Simulation summary

Experiment gives unstrained GeSe (orthorhombic layered, Pnma) a smallest direct gap of 1.21 eV (300 K, photoreflectance). According to HSE06, α-GeSe in Pnma, #62 (ε_biax = +3% in the (001) plane, all other strains zero) has a calculated minimum direct band gap of 1.625 eV. At the r2SCAN+D3(BJ) level, CO2-III in Cmce, #64 (+2.4% [100] uniaxial strain, lateral dimensions fixed) shows a calculated minimum direct band gap of 7.713 eV. At the r²SCAN level, GeSi11 in P31m, #157 shows a calculated minimum direct band gap of 1.026 eV. According to HSE06, Cl5GaNa4 in C2/m, #12 ((001) in-plane biaxial strain of -1%) has a calculated minimum direct band gap of 4.880 eV, a total energy per atom referenced to zero strain of 0.839 meV per atom and an average in-plane stress (tensile positive) of -0.471 GPa. According to HSE06, F6KNRb2 in Fm-3m, #225 has a calculated minimum direct band gap of 4.458 eV and a hole conductivity effective mass (directional harmonic mean) of 2.214 m_0. According to HSE06+D3, XeBr2 in I4/mmm has a calculated minimum direct band gap of 3.527 eV. Experiment gives Kr (solid, Fm-3m) a band gap of 11.7 eV (20 K, optical absorption). According to LDA+SOC, Kr in Fm-3m has a calculated minimum direct band gap of 6.566 eV. At the r2SCANh level, CdGa4Se7 in C2/c shows a calculated minimum direct band gap of 1.031 eV.